Computed values

compound, space group, case, theory, remark, result, observed
GaAl5N3As3, "P3m1, #156", -, LAK, -, density of states within about 0.4 eV of the Fermi level 0.056 states/eV per atom, -
ordered Si3.5Ge0.5C3, "Cm, #8", -, r2SCAN+D3(BJ), -, density of states within about 0.4 eV of the Fermi level 0.109 states/eV per atom, -
Be12Pt, "I4/mmm, #139", under uniaxial strain of +0.75% in the [001] direction, r2SCAN, -, "density of states within about 0.4 eV of the Fermi level 0.141 states/eV per atom; energy relative to the unstrained cell 0.508 meV/atom; uniaxial stress, positive in tension 2.399 GPa", -
Hf2Ti3MoN6, "Cm, #8", -, r2SCAN, -, density of states within about 0.4 eV of the Fermi level 0.394 states/eV per atom, -
MnRu3, "P4/mmm, #123", fixed MnNi3 cell, PBE, -, density of states within about 0.4 eV of the Fermi level 0.975 states/eV per atom; largest spin moment on one atom 1.104 μB, -
Nb3WO8, "Cmmm, #65", -, WC, -, density of states within about 0.4 eV of the Fermi level 0.463 states/eV per atom, -
Ba4Bi3, "I-43d, #220", fixed Sr4Bi3 cell, vdW-DF-C09, "doubtful: the average over energy may be far from the value at the Fermi level itself, and can even change the other way", density of states within about 0.4 eV of the Fermi level 0.564 states/eV per atom, -
ordered GeS0.8Se1.2, "P-3m1, #164", +1.2% (0001) biaxial strain, LDA, -, "density of states within about 0.4 eV of the Fermi level 0.255 states/eV per atom; energy relative to the unstrained cell 2.618 meV/atom; mean in-plane stress, positive in tension 1.689 GPa", -
covellite CuS, -, under uniaxial strain of +3.6% in the [0001] direction, PBE, -, "density of states within about 0.4 eV of the Fermi level 0.316 states/eV per atom; energy relative to the unstrained cell 9.307 meV/atom; uniaxial stress, positive in tension 4.761 GPa", -
NbWMo2Se8, "Pmm2, #25", -, rev-vdW-DF2, doubtful, density of states within about 0.4 eV of the Fermi level 0.290 states/eV per atom, -
InAg3O2, "Pmma, #51", -, revPBE, -, density of states within about 0.4 eV of the Fermi level 0.177 states/eV per atom, -
VW7N8, "P3m1, #156", -, r2SCAN, -, density of states within about 0.4 eV of the Fermi level 0.417 states/eV per atom, -
Na9Ga4, "Cmcm, #63", "(001) plane strained biaxially by +3%, remaining dimensions unchanged", r2SCAN, doubtful, density of states within about 0.4 eV of the Fermi level 0.361 states/eV per atom, -
Sc2Pt8GaSb, "R3m, #160", fixed Lu2Pt8GaSb cell, r2SCAN+rVV10, -, density of states within about 0.4 eV of the Fermi level 0.422 states/eV per atom, -
NbW3S7Se, "Pm, #6", +2% (001) biaxial strain, r2SCAN+rVV10, "doubtful: the average over energy may be far from the value at the Fermi level itself, and can even change the other way", density of states within about 0.4 eV of the Fermi level 0.214 states/eV per atom, -
RuFeO3, R3m, -, PBE, -, density of states within about 0.4 eV of the Fermi level 0.766 states/eV per atom; largest spin moment on one atom 3.318 μB, -
Sc5Al2P7, C2/m, +2% biaxial strain in the (010) plane, LAK, -, density of states within about 0.4 eV of the Fermi level 0.082 states/eV per atom, -
Nb2W2Se5Te3, Pm, -, r2SCAN, -, density of states within about 0.4 eV of the Fermi level 0.380 states/eV per atom, -
ordered Hf0.5Ti0.5Ge, "Pmmn, #59", -, PBEsol, -, density of states within about 0.4 eV of the Fermi level 0.479 states/eV per atom, -
Pt5Ir3Si8, Pm, at 4.5 GPa, PBEsol, -, density of states within about 0.4 eV of the Fermi level 0.186 states/eV per atom, -
CuNi4GaSe8, "F-43m, #216", "(110) plane strained biaxially by +1.5%, remaining dimensions unchanged", r2SCAN, -, density of states within about 0.4 eV of the Fermi level 0.583 states/eV per atom, -
CrTaTe4, P2/m, no spin, r2SCAN+rVV10, -, density of states within about 0.4 eV of the Fermi level 0.743 states/eV per atom, -
Zr3Cu2Zn, "Fd-3m, #227", -, LDA, -, density of states within about 0.4 eV of the Fermi level 0.995 states/eV per atom, -
Nb2Si4C5, "R-3m, #166", -, r2SCAN, -, density of states within about 0.4 eV of the Fermi level 0.197 states/eV per atom, -
ZrNb5N6, "C2/m, #12", -, PBE, -, density of states within about 0.4 eV of the Fermi level 0.401 states/eV per atom, -
LaYCo6Sn4, "P6/mmm, #191", -, PBE, doubtful, density of states within about 0.4 eV of the Fermi level 0.895 states/eV per atom, -
MoReS2Te2, Pmn21, -, LAK, -, density of states within about 0.4 eV of the Fermi level 0.253 states/eV per atom, -
KMnH3, "Pm-3m, #221", treated as non-magnetic, WC, doubtful, density of states within about 0.4 eV of the Fermi level 1.109 states/eV per atom, -
Ge4Si5C3, "P3m1, #156", under 6 GPa pressure, SCAN, doubtful, density of states within about 0.4 eV of the Fermi level 0.127 states/eV per atom, -
Bi7AsSe4, "P3m1, #156", strained +3% in shear between [1-100] and [0001], PBE+D4, -, density of states within about 0.4 eV of the Fermi level 0.376 states/eV per atom, -
HfMn6Sn6, P6/mmm, -, r2SCAN, -, density of states within about 0.4 eV of the Fermi level 0.498 states/eV per atom; spin polarisation near the Fermi level 0.77 %; largest spin moment on one atom 2.639 μB, "ordered moment = 2.18 μB (powder, for Mn, 2 K, neutron diffraction)"
TaZrGe2O8, "Pmm2, #25", -, LDA, doubtful, density of states within about 0.4 eV of the Fermi level 0.170 states/eV per atom, -